DFT (PBEsol) gives orthorhombic SbNbO4 (space group Cmmm) (under 8 GPa) a longest Nb bond length in the first coordination shell of 2.029 Å and a volume change of -4.662 %.
Experiment gives MgO (Fm-3m) a band gap of 7.8 eV. GW (G0W0@PBE) predicts that wurtzite MgO has a calculated minimum direct band gap of 5.561 eV.
PET-OMAD-S (machine-learned potential) gives trigonal TaSi2CGe2 (space group P3m1) a cell volume per atom of 16 Å³ per atom.
SevenNet-0 (machine-learned potential) gives TaVN2 (space group P-6) (-1.5% uniaxial strain along [1-100]) a cell volume per atom of 11 Å³ per atom.